{"formula": "Hf₂ZrC₃(101̄0) slab", "sg": "P3̄m1, No. 164", "case": "5.7 Å thick film", "xc": "DFT (PBEsol)", "mean nearest-neighbour (NN) spacing [Å]": 2.126, "slab thickness between the outermost nuclei [Å]": 4.321, "closest atom–atom distance [Å]": 2.122}
{"formula": "LiMg₂Pt(110) slab", "sg": "Fm3̄m, No. 225", "case": "6.8 Å thick film", "xc": "DFT (PBE)", "remark": "doubtful: it includes the strain energy of another functional's geometry", "surface energy σ [J/m2]": 1.11}
{"formula": "Pt(110) slab", "case": "5.6 Å thick film", "xc": "MEAM (force field)", "surface energy σ [J/m2]": 2.23, "measured": "Pt (Fm-3m): mean surface energy 2.28 J/m² (solid at melting point)"}
{"formula": "CoNiGeSi", "sg": "Pmm2, No. 25", "xc": "r2SCAN meta-GGA", "volume per atom [Å³/atom]": 11.9}
{"formula": "rutile MgF2", "sg": "P42/mnm", "case": "(110) surface, 13.1 Å film", "xc": "HSE06@PBE", "theoretical Eg (direct) [eV]": 8.273, "measured": "bulk MgF2 (P42/mnm): optical gap 11.8 eV (single crystal, approximate one-photon absorption edge)"}
{"formula": "RbLaS2", "sg": "R-3m", "xc": "DFT (PBEsol)", "volume per atom [Å³/atom]": 29.7, "measured": "volume 30.54 Å³/atom (293 K, diffraction)"}
{"formula": "LuTlAsCl", "sg": "R3m, No. 160", "case": "atomically thin sheet, 1L", "xc": "DFT-LDA", "theoretical energy gap [eV]": 1.67}
{"formula": "HfGeSi₂O₈", "sg": "Pmmm, No. 47", "xc": "MACE-MPA-0 (machine-learned potential)", "volume per atom [Å³/atom]": 9.6}
{"formula": "WMo₂S₄Se₂", "sg": "P3m1, No. 156", "case": "As_Se (next to 3 Mo), 1 in every 8 substituted", "xc": "DFT (PBEsol)", "remark": "doubtful: it includes the strain energy of another functional's geometry", "substitution energy [eV]": 1.48}
{"formula": "In₃P₂As(100) slab", "sg": "I4̄m2, No. 119", "case": "4.3 Å thick film", "xc": "PBE+D3(BJ)", "valence band maximum below the vacuum level [eV]": 5.23}
{"formula": "ZnGa2S4", "sg": "I-42m", "case": "(101) surface, 9.3 Å film", "xc": "DFT (PBEsol)", "surface energy σ [J/m2]": 0.62}
{"formula": "ScAlN₂(110) slab", "sg": "P4/mmm, No. 123", "case": "8.6 Å thick film", "xc": "DFT-LDA", "remark": "doubtful: it includes the strain energy of another functional's geometry", "surface energy σ [J/m2]": 1.33}
{"formula": "Ga₆Se₃Te₂S", "case": "neutral Te_Se (site 1 of 2) in a sheet, 36-atom host supercell", "xc": "DFT (PBEsol)", "remark": "doubtful", "electron affinity χ [eV]": 3.75}
{"formula": "YSc2N3", "sg": "I4/mmm", "xc": "PET-OMAD-S+D3(BJ) (machine-learned potential)", "remark": "without LO-TO splitting", "highest-frequency Γ mode without LO–TO splitting [1/cm]": 617}
{"formula": "In4GaAs2Sb3", "sg": "R3m", "xc": "PET-OMat-S (machine-learned potential)", "elastic constant C44 [GPa]": 18.52, "VRH Poisson's ratio": 0.292, "Vickers hardness (empirical model) [GPa]": 2.995, "polycrystalline longitudinal elastic wave velocity vl [km s⁻¹]": 3.569, "S-wave velocity of the polycrystalline material [km s⁻¹]": 1.933, "Debye temperature derived from elastic moduli [K]": 200.9}
{"formula": "CuNiS₂", "sg": "P3m1, No. 156", "case": "Pt_Ni (site 3 of 3), 1 in every 9 substituted", "xc": "DFT (PBE)", "density of electronic states g(E) within roughly 0.4 eV on either side of the Fermi level [states/eV per atom]": 0.498}